Task: estimate the DFT-LDA result for PbGeSiS6 (P2) (remark: doubtful: it includes the strain energy of another functional's geometry).
Answer: E_form -0.1 eV per atom

Task: estimate the EAM (force field) result for Al (Fm-3m).
Answer: mean atomic volume 16 Å³ per atom
In experiments on Al (Fm-3m), the volume is 16.60 Å³/atom (diffraction).

Q: What does r2SCAN+D3(BJ) give for AsI3 (R-3) (remark: doubtful)?
A: The orientationally averaged effective hole mass (harmonic average) is 1.329 m_0.

Task: estimate the PET-MAD-S 1.6 (machine-learned potential) result for a freestanding sheet of ZnHgBr4 (+3.6% in-plane biaxial strain).
Answer: E(ε) − E(0) 15.47 meV per atom and mean normal membrane stress (tension positive) 1.444 N/m

Q: What does AM05 give for FeNi2Sn3 (Cmmm)?
A: The theoretical electronic band gap is 0.0 eV.

Q: What does DFT (PBE) give for K2Na2GeSe4 (Fddd)?
A: The average high-frequency dielectric constant is 4.462 and the zero-frequency electronic refractive index (directional average) is 2.112.

Task: estimate the LAK result for Sn3SiO8 (R-3) (+1% biaxial strain in the (0001) plane, other dimensions held).
Answer: theoretical electronic band gap 2.0 eV

Task: estimate the DFT (PBEsol) result for HgBe7Te8 (Pm).
Answer: theoretical Eg (direct) 1.184 eV

Task: estimate the SevenNet-l3i5 (machine-learned potential) result for Pd9Al2Ge (P-3m1).
Answer: E_form -0.5 eV per atom

Q: What does DFT (PBEsol) give for HfZrTi2NbN5 (Imm2) (+2% uniaxial strain along [010])?
A: The average DOS within approximately ±0.2 eV of the Fermi level is 0.402 states/eV per atom, the E(ε) − E(0) is 7.163 meV per atom and the uniaxial stress (tension positive) is 10.95 GPa.

Task: estimate the PBE+SOC result for a freestanding sheet of Zr3S5Te.
Answer: E_vac − E_VBM 5.1 eV

Task: estimate the DFT (PBE) result for In3AlP3As (Pm).
Answer: E_form -0.3 eV per atom

Q: What does DFT (PBEsol) give for Sn3Se2Te (P-3m1) ((0001) biaxial strain, ε = -0.75%)?
A: The E(ε) − E(0) is 0.818 meV per atom and the mean in-plane normal stress in the tension-positive convention is -0.554 GPa.

Task: estimate the PET-OMat-S (machine-learned potential) result for SnSi2C3 (P3m1).
Answer: C44 114.3 GPa, Poisson's ratio (Hill) 0.193, Vickers hardness HV from an empirical formula 19.65 GPa, vL (polycrystal) 8.523 km/s, transverse elastic wave velocity in the polycrystal 5.255 km/s and Debye temperature derived from elastic moduli 746.0 K

Q: What does PET-OMat-S (machine-learned potential) give for orthorhombic CrB?
A: The lowest Γ-point phonon frequency excluding acoustic modes (imaginary reported as negative) is 280.4 1/cm.

Task: estimate the DFT (PBE) result for KRbSeBr6 (I-4m2).
Answer: unit cell dimension a 7.624 Å, lattice constant c 10.76 Å, crystal density 3.627 g/cm^3 and nearest-neighbor distance averaged over all atoms 2.871 Å